Compound & Symmetry & System & Functional & Result & lab value \\
\hline
Y2AuCu & P4/mmm & - & r2SCAN & unit-cell edge length a 4.997 angstrom; c 3.526 angstrom; theoretical density 8.266 g/cc; mean distance to the closest neighbouring atom 3.058 angstrom & - \\
GeSi6C & P3m1 & - & r2SCAN & unit-cell edge length a 3.671 angstrom; c 12.27 angstrom; theoretical density 2.937 g/cc; mean distance to the closest neighbouring atom 2.194 angstrom & - \\
CrMo2Fe6Si3 & Immm & - & PBEsol & unit-cell edge length a 4.066 angstrom; unit cell dimension b 5.480 angstrom; c 12.19 angstrom; theoretical density 8.109 g/cc; mean distance to the closest neighbouring atom 2.425 angstrom & - \\
chalcopyrite copper gallium telluride & - & - & r2SCAN & unit-cell edge length a 6.032 angstrom; c 12.02 angstrom; theoretical density 5.901 g/cc; mean distance to the closest neighbouring atom 2.590 angstrom; average distance between Cu and its 4 nearest neighbours 2.570 angstrom & a = 5.99 Å (298 K), density = 5.99 g/cm³ (chalcopyrite) \\
PbHgS2 & Pmn21 & at a pressure of 1 GPa & r2SCAN & unit-cell edge length a 4.157 angstrom; unit cell dimension b 11.78 angstrom; c 4.364 angstrom; theoretical density 7.338 g/cc; mean distance to the closest neighbouring atom 2.577 angstrom; Hg-site bond length averaged over the 3 nearest neighbours 2.504 angstrom & - \\
HfSnS4 & I-4 & - & r2SCAN & unit-cell edge length a 5.835 angstrom; c 10.38 angstrom; theoretical density 4.000 g/cc; mean distance to the closest neighbouring atom 2.399 angstrom & - \\
chlorine & P21/c & at a pressure of 3 GPa & r2SCAN+D3(BJ) & unit-cell edge length a 3.646 angstrom; unit cell dimension b 3.781 angstrom; c 7.233 angstrom; theoretical density 2.594 g/cc; mean distance to the closest neighbouring atom 2.018 angstrom; shortest bond length from Cl to its first coordination sphere 2.018 angstrom & Cl2 (solid, Cmce) at ambient pressure: density = 2030 kg/m³ (solid at low temperature) \\
Ba2Rh2Zn & Immm & - & r2SCAN & unit-cell edge length a 4.229 angstrom; unit cell dimension b 6.074 angstrom; c 9.594 angstrom; theoretical density 7.357 g/cc; mean distance to the closest neighbouring atom 2.824 angstrom & - \\
InBiTe2 & R-3m & - & r2SCAN & unit-cell edge length a 4.549 angstrom; c 22.56 angstrom; theoretical density 7.136 g/cc; mean distance to the closest neighbouring atom 3.209 angstrom & - \\
Cr2FeAl & Pmmm & -2.4% biaxial strain in the (001) plane & PBEsol & unit-cell edge length a 2.825 angstrom; unit cell dimension b 3.781 angstrom; c 4.160 angstrom; theoretical density 6.983 g/cc; mean distance to the closest neighbouring atom 2.360 angstrom; shortest bond length from Al to its first coordination sphere 2.360 angstrom & - \\
BaZnTe2O7 & Ama2 & -2% (001) biaxial strain & HSE06 & unit-cell edge length a 5.439 angstrom; unit cell dimension b 15.21 angstrom; c 7.368 angstrom; theoretical density 6.209 g/cc; mean distance to the closest neighbouring atom 1.977 angstrom; shortest bond length from Ba to its first coordination sphere 2.776 angstrom & BaZnTe2O7 (Ama2): a = 5.55, b = 15.316, c = 7.31 Å (296 K, diffraction, on the paper's own axes) \\
SrCuAl3 & Fmm2 & - & r2SCAN & unit-cell edge length a 6.032 angstrom; unit cell dimension b 6.028 angstrom; c 11.13 angstrom; theoretical density 3.809 g/cc; mean distance to the closest neighbouring atom 2.670 angstrom; average distance between Cu and its 5 nearest neighbours 2.527 angstrom & - \\